Simulation summary

Mg4Ag5Bi (space group No. 123), (110) facet, 9.5-Å-thick slab
functional: HSE06
E_vac − E_F: 3.93 eV

Ga3AlN4 (space group Fmm2)
functional: PBEsol
calculated largest energy gap near the Fermi level: 2.256 eV
calculated energy gap between occupied and unoccupied states: 2.256 eV
measured: Ga3AlN4 (alloy, P63mc): band gap = 3.95 eV (film, 106 nm, 300 K, spectroscopic ellipsometry)

Fe5Co7 (space group No. 156), Ir-for-Co substitution (site 7 of 7), dopant: Ir, 4.76%
functional: r²SCAN
remark: doubtful: the result may owe much to the strain of another method's geometry
total magnetic moment per cell: 73.69 Bohr magnetons
maximum local spin moment: 2.680 Bohr magnetons

V9W4 (space group No. 166)
functional: r²SCAN
average DOS within approximately ±0.4 eV of the Fermi level: 0.779 states/eV per atom

HfGaS (space group No. 129), neutral native S interstitial, supercell of 48 atoms
functional: r2SCAN+D3(BJ)-ATM
average DOS within approximately ±0.4 eV of the Fermi level: 0.240 states/eV per atom

BaAl2O4 (barium monoaluminate) (space group No. 40), neutral Ba vacancy, supercell of 42 atoms
functional: r²SCAN
total magnetic moment per cell: 2 Bohr magnetons
maximum local spin moment: 0.277 Bohr magnetons

Sr2Ag4ZnSn3 (space group No. 115), neutral Ag vacancy (site 2 of 3), supercell of 30 atoms
functional: r²SCAN
average DOS within approximately ±0.4 eV of the Fermi level: 0.454 states/eV per atom

Mg3CdPt6Si2 (space group No. 160)
functional: PBEsol
formation energy per atom: -0.74 eV per atom

Ti4Ta3NbC8 (space group C2/m)
functional: PBEsol
average DOS within approximately ±0.4 eV of the Fermi level: 0.299 states/eV per atom
Hill shear modulus: 219.3 GPa
Hill-averaged Young's modulus: 529.0 GPa
Poisson's ratio (Hill): 0.206

hexagonal perovskite barium nickel trioxide, (11-20) facet, 8.4-Å-thick slab
functional: HSE06
electron affinity χ: 3.64 eV

Ga2SnBi2 (space group No. 139), (101) facet, 7.5-Å-thick slab
functional: r²SCAN
E_surf: 0.25 J/m^2

Nb10Ge7 (space group No. 162), neutral Nb vacancy (site 2 of 3), supercell of 34 atoms
functional: r²SCAN
average outward breathing displacement of the defect's nearest neighbours: -0.106 angstrom
largest displacement magnitude among host-lattice atoms: 0.117 angstrom

hexagonal tungstic oxide (space group No. 193), F-for-O substitution (next to 1 W), 1 out of 18
functional: r²SCAN
substitution energy E_sub: -0.76 eV

BaNiSnGe2 (space group I4mm), Pt substituting for Ni, 1 in 5
functional: r²SCAN
lattice parameter a: 4.642 angstrom
unit-cell parameter c: 10.38 angstrom
mean dopant–neighbour distance over the 5 closest atoms: 2.606 angstrom
ΔV/V (per-atom volumes): 1.191 %

ZnSiO3 (space group Pnc2)
functional: HSE06
lattice parameter a: 4.960 angstrom
b-axis length: 7.198 angstrom
unit-cell parameter c: 4.842 angstrom
mass density: 5.435 g/cc
average nearest-neighbor distance ⟨d_NN⟩: 1.826 angstrom
minimum distance between any two atoms: 1.765 angstrom
measured: ZnSiO3 (amorphous): density = 3.86 g/cm³ (glass)

MgC2O4 (anhydrous magnesium oxalate) (space group No. 14), neutral O vacancy (3-fold site), supercell of 28 atoms
functional: r²SCAN
average outward breathing displacement of the defect's nearest neighbours: -0.119 angstrom
largest displacement magnitude among host-lattice atoms: 0.199 angstrom

CaCo3V4O12 (space group No. 204), neutral Co-on-vanadium antisite, 40 atoms per supercell, pure elements as reference
functional: PBEsol
remark: doubtful
E_f: 3.36 eV

La3Ni2Si3 (space group No. 63), (001) facet, 7.6-Å-thick slab
functional: N12
E_vac − E_F: 3.40 eV

RuRh2Pt (space group No. 139)
functional: PBEsol
formation energy per atom: -0.01 eV per atom

LaIrAl3 (space group I4mm), (100) surface, 8.6 Å film
functional: MACE-MPA-0 (machine-learned potential)
E_surf: 1.19 J/m^2

Mn11Si5 (space group No. 221), neutral Si-on-Mn antisite (next to 3 Mn and 5 Si), silicon-rich, 32 atoms/cell
functional: AM05
remark: doubtful: it includes the strain energy of another functional's geometry
E_f: 0.34 eV

La2PtAl (space group No. 160), (11-20) facet, 9.1-Å-thick slab
functional: r²SCAN
average DOS within approximately ±0.2 eV of the Fermi level: 0.902 states/eV per atom

Fe5Ga2Si (space group I4/mmm), Al substituting for Si, 1 in 4
functional: PBEsol+DMFT
maximum long-time d-shell magnetic moment in the paramagnetic phase: 2.088 Bohr magnetons
largest equal-time local magnetic moment of any d shell: 2.436 Bohr magnetons

tolovkite (IrSbS), (001) facet, 6.0-Å-thick slab
functional: HSE06
average nearest-neighbor distance ⟨d_NN⟩: 2.371 angstrom
height difference between the highest and lowest nuclei in the film: 4.556 angstrom
minimum distance between any two atoms: 2.277 angstrom

Sr5Cu2O8 (space group No. 139), neutral interstitial B, 45 atoms per supercell, pure elements as reference
functional: optB86b-vdW
remark: doubtful: it includes the strain energy of another functional's geometry
E_f: -3.52 eV

Y3Co3In (space group No. 63)
functional: r²SCAN
lattice parameter a: 4.316 angstrom
b-axis length: 10.10 angstrom
unit-cell parameter c: 13.05 angstrom

YGa3Al2 (space group No. 164), (11-20) facet, 11.3-Å-thick slab
functional: MACE-MPA-0 (machine-learned potential)
E_surf: 0.76 J/m^2

Cd5Zn5S8Se2 (space group No. 8), Cl-for-Se substitution (site 2 of 2), 1 out of 4
functional: HSE06
calculated largest energy gap near the Fermi level: 1.944 eV
calculated energy gap between occupied and unoccupied states: 0.000 eV

Cd3Hg2ZnS6 (space group No. 156), P-for-S substitution (next to 4 Cd), 1 out of 18
functional: r²SCAN
lattice parameter a: 4.090 angstrom
unit-cell parameter c: 20.36 angstrom
mean dopant–neighbour distance over the 4 closest atoms: 2.493 angstrom
ΔV/V (per-atom volumes): -0.133 %

SrIr2SnSb (space group No. 129)
functional: r2SCAN+SOC
average DOS within approximately ±0.2 eV of the Fermi level: 0.540 states/eV per atom

Fe2PtPdNi2 (space group No. 123)
functional: HSE06
average DOS within approximately ±0.2 eV of the Fermi level: 0.354 states/eV per atom
spin polarisation near the Fermi level: -40.22 %
maximum local spin moment: 3.499 Bohr magnetons

Rb2Ag2CdHgSe4 (space group No. 21)
functional: PET-MAD-S 1.6 (machine-learned potential)
bulk modulus K: 25 GPa